DFT results

Al4P3As in Pm, No. 6; PET-MAD-S 1.6+D3(BJ) (machine-learned potential); wavenumber of the lowest-lying optical phonon at the Brillouin zone centre (negative if imaginary) 89.85 cm⁻¹
2H-SiGe; DFT (PBE) (remark: doubtful: it includes the strain energy of another functional's geometry); total energy with respect to the Cc structure 31.22 meV atom⁻¹
MgTiO3 (magnesium titanium trioxide) in C2/m, No. 12; rigid-ion Morse (force field); mean atomic volume 11.4 Å³/atom [experiment: MgTiO3 (R-3): volume 10.25 Å³/atom (diffraction)]
InF3 (indium trifluoride) in Pm-3m, No. 221, on the lattice of ScF3; vdW-DF2 (remark: without LO-TO splitting); highest optical phonon frequency at Γ 657 cm⁻¹
Cd4SeS3 in P-43m, No. 215; DFT (PBEsol) (remark: doubtful); total (electronic + ionic) dielectric constant 10.4
AuCuAl4 in I422, No. 97, -1% uniaxial strain along [001]; DFT (PBEsol); mean atomic volume 15.9 Å³/atom
LaS (lanthanum monosulphide) in Fm-3m, No. 225, on the lattice of LuS; DFT (PBE); mean distance to the closest neighbouring atom 2.695 Å; average of the 6 shortest interatomic distances from the La site 2.695 Å
In2GaSb3 in P3m1; PET-MAD-S 1.6 (machine-learned potential); elastic constant C44 21.00 GPa
Bi5SbTe9, two-dimensional (2D) nanosheet, +0.5% biaxial strain in its plane; r²SCAN+rVV10; electron effective mass 0.11 m_e
YGaP2 in P-4m2, No. 115; DFT (PBEsol); mean atomic volume 25.0 Å³/atom
Sr2ZrTiO6 in P4/mcc, No. 124; DFT (PBEsol); ΔEf -3.29 eV/atom
AuSbF4 in Cmmm, No. 65; r²SCAN+D3(BJ); mean atomic volume 17.8 Å³/atom
MgSnTe2 in P4/mmm, No. 123; DFT (PBEsol); wavenumber of the lowest-lying optical phonon at the Brillouin zone centre (negative if imaginary) 44.11 cm⁻¹
Hf3ZrO8 in P-4m2, No. 115, -1.5% biaxial strain in the (100) plane; DFT (PBE); total energy per atom referenced to zero strain 4.664 meV atom⁻¹; ⟨σ∥⟩ (tension positive) -4.312 GPa
TaNbN in Cm, No. 8, +1.5% biaxial strain in the (001) plane; PET-OMAD-S (machine-learned potential); mean atomic volume 13.4 Å³/atom
Ga2CS in P3m1, No. 156; HSE06@PBE; calculated Eg (direct) 2.084 eV
SnO2 in P3121; DFT (PBEsol); calculated Eg (direct) 1.743 eV [experiment: SnO2 (tetragonal, P42/mnm): band gap 3.6 eV]
Ta3NbO10 in Pm, No. 6; DFT (PBE); mean atomic volume 14.2 Å³/atom
Cs2TlMnH6 in Fm-3m, No. 225; vdW-DF-C09; mean atomic volume 16.5 Å³/atom
DyNi2Al3 in P6/mmm, No. 191; DFT (PBE); ΔEf -0.66 eV/atom
cubic aluminium nitride in F-43m, No. 216; GW (G0W0 from LDA); calculated band gap 4.87 eV [experiment: band gap 5.34 eV (zincblende)]
TaWS2Se2 in P-6m2, No. 187; rev-vdW-DF2; density 8.156 g/cm3; mean distance to the closest neighbouring atom 2.511 Å; cell length a 3.311 Å; c-axis length 12.59 Å; average of the 6 shortest interatomic distances from the W site 2.547 Å
Hg2ClI in I4mm, No. 107, +3% uniaxial strain along [110]; GW (G0W0 from PBE); calculated band gap 2.98 eV
Ba2PbHf3O9 in P4/mmm, No. 123, +0.75% biaxial strain in the (110) plane; DFT (PBE); total energy per atom referenced to zero strain 1.455 meV atom⁻¹; ⟨σ∥⟩ (tension positive) 2.310 GPa
Te2MoO9 in P4/mmm, No. 123, at 5 GPa; DFT (PBE); average DOS within approximately ±0.4 eV of the Fermi level 0.163 states/eV per atom
La2Ta2O9 in C2/m, No. 12; DFT (PBEsol); ΔEf -2.92 eV/atom
Ba2InNbO6 in Fm-3m; DFT (PBEsol) (remark: without LO-TO splitting); highest optical phonon frequency at Γ 795 cm⁻¹
As4P3Br3, sheet; HSE06@PBE; calculated band gap 1.52 eV
CdMgSSe in P3m1, No. 156, +1.5% biaxial strain in the (11-20) plane; MACE-MPA-0 (machine-learned potential); total energy per atom referenced to zero strain 2.593 meV atom⁻¹; ⟨σ∥⟩ (tension positive) 1.054 GPa
MgCdSn2O4 in Amm2, No. 38; MACE-MPA-0 (machine-learned potential) (remark: doubtful: it relaxed to a cell whose proportions differ from the given one's by over 8%); ΔEf -1.52 eV/atom
Fe3Co3Ni4 in P4mm, No. 99; DFT (PBE); magnetic moment 1.55 μB per atom [experiment: Fe3Co3Ni4 (alloy, Fm-3m): saturation moment per atom 1.459 μB (saturation magnetisation from 60-300 K extrapolated to 0 K)]
ZnSiN2 (zinc silicon nitride) in P3m1, No. 156, +1.5% biaxial strain in the (0001) plane; vdW-DF-cx (remark: without LO-TO splitting); highest optical phonon frequency at Γ 976 cm⁻¹